| Formula | Symmetry | System | Functional | Remark | Calculated E$_{gap}$ [eV] | measured |
|---|---|---|---|---|---|---|
| cubic BiF$_3$ | - | initial structure: P-43m | B3LYP | - | 6.22 | - |
| monoclinic NbO$_5$Ta | Pm, no. 6 | - | DFT-HSE06 | - | 3.14 | - |
| monoclinic HfO$_2$ | - | - | DFT-HSE06 | - | 5.58 | band gap = 5.7 eV (monoclinic) |
| AlGa3B4N4P4 | P-6m2 | +2% biaxial strain in the (0001) plane | HSE06@PBE | - | 0.62 | - |
| tetragonal InN$_4$Sc$_2$Y | I-4m2, no. 119 | -3% axial strain in the [110] direction | DFT (LDA) | - | 0.45 | - |
| ordered MoSe$_{0.5}$Te$_{1.5}$ | - | ultrathin sheet, +0.5% in-plane uniaxial strain perpendicular to the shortest lattice vector | DFT-HSE06 | - | 1.74 | - |
| hexagonal HLi | P6$_3$/mmc, no. 194 | - | GW (G0W0@PBEsol) | - | 3.56 | - |
| tetragonal ordered PbSe$_{0.2}$Te$_{0.8}$ | I4/mmm, no. 139 | - | HSEsol | - | 0.89 | - |
| Ni3AuCu2Sn2 | Pm | +1.2% biaxial strain in the (001) plane | revPBE | - | 0.00 | - |
| orthorhombic Al$_6$Co$_2$RhRu$_3$ | Cmmm, no. 65 | - | BLYP | - | 0.00 | - |
| novgorodovaite (CaCH$_2$O$_3$Cl) | - | +1% (001) biaxial strain | DFT (LDA) | - | 3.50 | - |
| tetragonal AsKMg | P4/nmm, no. 129 | +3% (100) biaxial strain, out-of-plane dimension fixed | DFT (LDA) | - | 0.65 | - |
| pyrite-type AlHO$_2$ | - | +1.6% axial strain in the [001] direction | HSE06@PBE | - | 7.25 | - |
| tetragonal F$_4$InK | I-4m2, no. 119 | - | B3LYP | - | 6.49 | - |
| orthorhombic As$_2$Fe$_2$LiZn | Pmma, no. 51 | - | DFT-r2SCAN | - | 0.00 | - |
| orthorhombic ordered Hf$_{0.25}$Zr$_{0.75}$O$_2$ | Pmm2, no. 25 | -2.4% axial strain in the [010] direction | GLLB-SC | - | 7.25 | - |
| Ga2PAs | P3m1 | on the lattice of In2PAs | PBE0 | doubtful: the run may have ended in a false, metastable or unconverged electronic or spin state | 0.34 | unstrained GaP0.5As0.5 (alloy, F-43m): band gap = 2.05 eV |
| orthorhombic ordered Mg$_{0.5}$Hg$_{0.5}$Se$_{0.5}$Te$_{0.5}$ | Pmm2, no. 25 | - | DFT-HSE06 | - | 1.10 | - |
| rutile MoO$_2$ | - | - | DFT-HSE06 | - | 0.00 | - |
| GeHf3O8 | C2 | - | DFT-HSE06 | - | 5.95 | - |
| monoclinic AsLaO$_3$ | P2$_1$/m, no. 11 | - | DFT-HSE06 | - | 3.95 | - |
| GeS | - | ultrathin sheet | DFT (LDA) | doubtful: it relaxed to a cell whose proportions differ from the given one's by over 8% | 1.15 | - |
| rhombohedral MoN$_5$Nb$_4$ | R-3m, no. 166 | - | revPBE | - | 0.00 | - |
| monoclinic Al$_2$AsGaN$_2$ | P2$_1$, no. 4 | - | DFT-PBE | - | 1.98 | - |
| hexagonal MoSSe | P-6m2, no. 187 | -2.4% (0001) biaxial strain, out-of-plane dimension fixed | GFN1-xTB (tight binding) | doubtful: it relaxed to a cell whose proportions differ from the given one's by over 8% | 0.84 | MoSSe (P3m1): optical gap = 1.78 eV (film, 1 layer, 0 K, photoluminescence of the neutral exciton) |
| WMo3Se2Te6 | P3m1 | +1.5% uniaxial strain along [0001] | HSE06@PBE | - | 0.78 | - |
| CaGa2P2 | P63/mmc | at 3 GPa | HSE06@PBE | - | 0.80 | - |
| cubic S$_2$Sn | Fd-3m, no. 227 | - | PBE0@PBE | - | 2.67 | S2Sn (phase not stated): band gap = 2.18 eV (bulk) |
| tetragonal Al$_5$NiTa$_2$Ti$_2$ | P4mm, no. 99 | - | DFT-r2SCAN | - | 0.00 | - |
| orthorhombic Bi$_2$Se$_3$ | Pnma, no. 62 | -4.5% (010) biaxial strain, out-of-plane dimension fixed | HSEsol | - | 1.05 | unstrained Bi2Se3 (tetradymite, R-3m): band gap = 0.27 eV (298 K) |
| orthorhombic Co$_4$PdPt$_3$ | Pmmm, no. 47 | - | revTPSS | - | 0.00 | - |
| hexagonal CdS | P6$_3$mc, no. 186 | fixed CdSe cell | DFT-HSE06 | - | 1.60 | unstrained CdS (wurtzite, P63mc): band gap = 2.42 eV (at Γ) |